{"compound": "monoclinic LiPSe2", "space_group": "C2/m", "method": "revPBE", "calculated energy band gap [eV]": 0.00}
{"compound": "LiTaO3", "space_group": "R-3c", "method": "PBE0@PBE", "calculated energy band gap [eV]": 5.75, "measured": "LiTaO3 (R3c): band gap 4.71 eV (UV absorption edge)"}
{"compound": "monoclinic FePdSi2", "space_group": "P21", "system": "(001) surface, 14.0 Å thick film", "method": "PBE", "remark": "doubtful", "calculated energy band gap [eV]": 0.00}
{"compound": "orthorhombic GaB2As3", "space_group": "Imm2", "system": "(100) surface, 3.6 Å thick film", "method": "PBE", "calculated energy band gap [eV]": 1.39}
{"compound": "trigonal SrMn2P2", "space_group": "P-3m1", "method": "LDA", "calculated energy band gap [eV]": 0.00}
{"compound": "InAlO3", "space_group": "R3c", "method": "PBEsol", "calculated energy band gap [eV]": 2.45}
{"compound": "orthorhombic Y3NbO7", "space_group": "Cmcm", "method": "HSE06", "calculated energy band gap [eV]": 4.32}
{"compound": "orthorhombic Fe3CoPtNi", "space_group": "Amm2", "system": "(010) surface, 7.4 Å thick film", "method": "r2SCAN", "calculated energy band gap [eV]": 0.00}